| Crystal | Space group | System | observed | Theory | Remark | Result |
|---|---|---|---|---|---|---|
| SnAg2PbS4 | I222 | in the CaAg2SnS4 lattice | - | HSE06 | - | calculated energy gap 1.78 eV |
| double perovskite CoFeLa2O6 | R-3 | uniaxially strained by -2.25% along [0001], zero transverse strain | - | B3PW91 | - | calculated energy gap 3.00 eV |
| VCsN2 | Fd-3m | - | - | B3LYP | - | volume 18.3 Å^3/atom |
| C7H7ClN2O | P-1 | - | - | rVV10 | - | volume 9.9 Å^3/atom |
| Au4B | R-3m | - | - | r2SCAN | - | volume 16.3 Å^3/atom |
| Ta3NbSn2O12 | P1 | - | - | HSE06 | - | formation energy from the elements -2.54 eV atom⁻¹ |
| Rh3CoCa2 | R-3m | - | - | PET-OMat-S (machine-learned potential) | - | formation energy from the elements -0.30 eV atom⁻¹ |
| ZrMo2O8 | P-3m1 | - | - | TM | - | harmonic mean of the directional hole effective masses 3.225 m_e |
| C4N5O3 | P-1 | at a pressure of 4.5 GPa | - | r2SCAN+D3(BJ) | - | density of states within about 0.4 eV of the Fermi energy 0.190 states/eV per atom |
| LaCoAl6 | P4/mmm | on the lattice of LaCoGa6 | - | HSE06 | - | calculated energy gap 0.00 eV |
| palladium(II) fluoride | Pa-3 | - | PdF2 (P42/mnm): volume = 13.87 Å³/atom (diffraction) | r2SCAN | - | volume 12.5 Å^3/atom |
| TaBiS4 | P2/m | - | - | r2SCAN+D3(BJ) | - | average Bi-site bond length (6 nearest neighbors) 2.749 Å |
| C12H12S4 | P21/c | - | - | r2SCAN+D3(BJ) | - | calculated energy gap 1.55 eV |
| ScTi2N | R-3m | in the Ti2GaN lattice | - | PBEsol | - | density of states within about 0.2 eV of the Fermi energy 0.927 states/eV per atom; average band velocity magnitude at EF 2.450 10⁵ m/s; G_VRH 72.98 GPa; aggregate Young's modulus Y (VRH) 193.2 GPa; elastic stiffness coefficient c11 350.9 GPa; elastic stiffness coefficient c12 106.2 GPa |
| ordered Cs0.5K1.5S | Fmmm | - | - | HSE06 | - | energy per atom referenced to the P-4m2 atomic arrangement -1.636 meV atom⁻¹ |
| ordered InTe0.25S0.75 | P21 | - | - | HSE06 | doubtful: it includes the strain energy of another functional's geometry | energy per atom referenced to the Pm atomic arrangement -2.990 meV atom⁻¹ |
| Mn4MgS3Se2 | R3m | - | - | HSE06 | not the ground state | formation energy from the elements -1.18 eV atom⁻¹ |
| PdPtCoY4 | P2/m | - | - | r2SCAN | - | density of states within about 0.4 eV of the Fermi energy 0.619 states/eV per atom; G_VRH 32.31 GPa; aggregate Young's modulus Y (VRH) 86.01 GPa; Hill-averaged Poisson ratio 0.331; polycrystalline longitudinal sound velocity 4.137 km s⁻¹; transverse acoustic velocity vT in polycrystalline form 2.079 km s⁻¹ |
| FeNb2Ta3 | Cmmm | ferromagnetic (010) planes stacked antiferromagnetically | - | PBEsol | - | volume 16.3 Å^3/atom |
| antimony pentachloride | P21/c | at a pressure of 2 GPa | SbCl5 (P21/c) at ambient pressure: volume = 27.27 Å³/atom (diffraction) | r2SCAN+D3(BJ) | - | volume 24.4 Å^3/atom |
| HfNAt | Pmmn | - | - | r2SCAN+D3(BJ) | - | harmonic mean of the directional hole effective masses 0.291 m_e; G_VRH 29.71 GPa; aggregate Young's modulus Y (VRH) 72.84 GPa; Hill-averaged Poisson ratio 0.226 |
| BiIn5Ag2Ni2 | P3m1 | - | - | PET-OMat-S (machine-learned potential) | - | volume 21.8 Å^3/atom |
| Ga2AsSb | Amm2 | - | - | TM | doubtful: it includes the strain energy of another functional's geometry | formation energy from the elements -0.17 eV atom⁻¹ |
| NbAlCN | P4/mmm | - | - | PET-OMat-S (machine-learned potential) | - | K0 244 GPa |